Calculated properties

Within r2SCAN+D3(BJ)-ATM, an orthorhombic cadmium metastannate(100) slab (5.6 Å film) is found to have a calculated band gap of 1.55 eV. In the lab, bulk CdSnO3 (Pnma) shows a band gap of 3.0 eV (powder). a hexagonal GaSrSi(112̄0) slab in P6̄m2 (22.9 Å film) was studied in HSE06, where its calculated band gap equals 0.00 eV. a tetragonal InKTe₂(100) slab in I4/mcm (17.1 Å film) was studied in HSE06, where its calculated band gap equals 2.05 eV. cubic ReU₃O₁₂ in Im3̄m was studied in HISS (remark: doubtful), where its calculated band gap equals 0.00 eV. an orthorhombic Zn₃PtBa(010) slab in Cmc2₁ (18.0 Å film) was studied in HSE06, where its calculated band gap equals 0.00 eV. a tetragonal Ag₅Sc₄Mg(110) slab in P4/mmm (9.4 Å film) was studied in LDA, where its calculated band gap equals 0.00 eV. tetragonal Pb₃SnF₁₂ in P4/mmm was studied in vdW-DF, where its calculated band gap equals 2.21 eV. The (101) surface of Fe2CoB2 in P4/mbm (3.8 Å film) was studied in PBEsol+DMFT, where its calculated band gap equals 0.00 eV. A slab cut parallel to the (001) plane of AgHf (about 13 Å thick) was studied in HSE06, where its calculated band gap equals 0.00 eV. Within HSE06, monoclinic WNb₂Si₃Ge₃ in C2 is found to have a calculated band gap of 0.00 eV. Within HSE12s, the (010) surface of Ir2Pt in Cmcm (11.6 Å film) is found to have a calculated band gap of 0.00 eV. cubic Hf₂PbBaO₆ in Fm3̄m was studied in GW (G0W0@HSE06), where its calculated band gap equals 4.15 eV.